[optB86b-vdW] ordered GaTe0.25Se0.75 in P3m1, neutral Se monovacancy (site 3 of 3), supercell size: 32 atoms, reference: pure elements (remark: doubtful: it includes the strain energy of another functional's geometry): formation energy = 2.90 eV
[GGA-PBE] SnGe2SeTe2 in P3m1: bulk modulus = 33 GPa
[PBE+D3(BJ)] ordered AlAs0.75Sb0.25 in Amm2: calculated widest gap near the Fermi level = 0.736 eV, calculated gap between filled and empty levels = 0.736 eV
[GGA-PBE] ordered GaS0.5Se0.5, two-dimensional crystal: lattice constant a = 3.732 Å, mean distance to the nearest neighbour = 2.437 Å, height between the outermost atoms = 4.750 Å, mean distance from S to its 3 nearest neighbours = 2.398 Å
[PBE+D3(BJ)] SnMoSeS3 in Pm: mean distance from Se to its 3 nearest neighbours = 2.656 Å, mean distance from S to its 3 nearest neighbours = 2.495 Å
[PET-OMat-S (machine-learned potential)] HfZrTi2Si8 in C222, neutral Zr-on-Si antisite defect (next to 2 Hf, 5 Si, 2 Ti and 1 Zr), supercell size: 36 atoms, reference: pure elements: formation energy = 0.85 eV
[GGA-PBE] Ti2CN (010) surface in Pmmn, film 8.5 angstroms in thickness (remark: doubtful: it includes the strain energy of another functional's geometry): surface energy = 1.31 J/m²
[GGA-PBE] AlIn3PAs2Sb in Pm: mean distance from In to its 4 nearest neighbours = 2.696 Å, mean distance from Al to its 4 nearest neighbours = 2.541 Å
[GGA-PBEsol] In5AlP4As2 in P3m1, neutral P-on-As antisite defect (next to 4 In), supercell size: 36 atoms, reference: pure elements (remark: doubtful): formation energy = -0.10 eV
[GGA-PBEsol] NbWMo2 in Cmmm: lattice constant a = 3.160 Å, lattice constant b = 4.485 Å, lattice constant c = 8.956 Å, density = 12.26 g/cm³, mean distance to the nearest neighbour = 2.711 Å, shortest distance between two atoms = 2.701 Å
[r²SCAN] ordered InP0.2Sb0.8 in R3m, Sn-for-Sb substitution (site 4 of 4), 1 out of 12: density of states within about 0.4 eV of the Fermi level = 0.126 states/eV per atom
[GGA-PBEsol] In2Sn, (001) slab, ~7 Å slab cut parallel to {110} of the tetragonal parent structure, with Ga occupying the outermost In sites: density of states within about 0.2 eV of the Fermi level = 0.430 states/eV per atom
[LDA] Bi3SbTe6 in Cm, sheet, 1 layer: electron affinity = 4.57 eV
[PBEsol+D3] In2Al2PAs3 in Cm: calculated band gap = 1.01 eV
[WC] IrNiCu in P3m1: density of states within about 0.4 eV of the Fermi level = 1.197 states/eV per atom, spin polarisation near the Fermi level = -18.11 %, largest spin moment on one atom = 0.500 μB
[LDA] Pb2STe in R-3m, (11-20) surface, 6.5 Å film: work function = 4.54 eV
[GGA-PBEsol] YNi2B2C in I4/mmm: lattice constant a = 3.501 Å, lattice constant c = 10.34 Å, density = 6.289 g/cm³, mean distance to the nearest neighbour = 1.847 Å, shortest distance between two atoms = 1.493 Å [experiment: a = 3.526 Å (diffraction)]
[CHGNet 0.3.0 (machine-learned potential)] α-NaAlO2 in R-3m, (11-20) surface, 8.6 Å film: surface energy = 0.95 J/m²
[r²SCAN] Ga4AlP2As3 in Cm: formation energy = -0.52 eV per atom
[GGA-PBE] HfZr2CrN4 in R3m, Co-for-Cr substitution, 1 out of 4 (remark: doubtful): density of states within about 0.4 eV of the Fermi level = 0.270 states/eV per atom, spin polarisation near the Fermi level = -11.75 %, net spin moment of the cell = 4.772 μB, largest spin moment on one atom = 2.255 μB
[vdW-DF-C09] Sn4S5Se3 in P3m1, Br substituting for Se (site 3 of 3), 16.7% Br (remark: doubtful): net spin moment of the cell = 0.204 μB, largest spin moment on one atom = 0.078 μB
[HSE06@PBE] ZrSiO4 (100) surface in I-4m2, film 3.8 angstroms in thickness: calculated smallest direct gap = 5.753 eV
[GGA-PBE] Au3AgIn (11-20) surface in P3m1, film 9.2 angstroms in thickness: surface energy = 0.62 J/m²
[r²SCAN] ordered GaP0.4As0.6 (11-20) surface in R3m, film 4.0 angstroms in thickness: electron affinity = 3.65 eV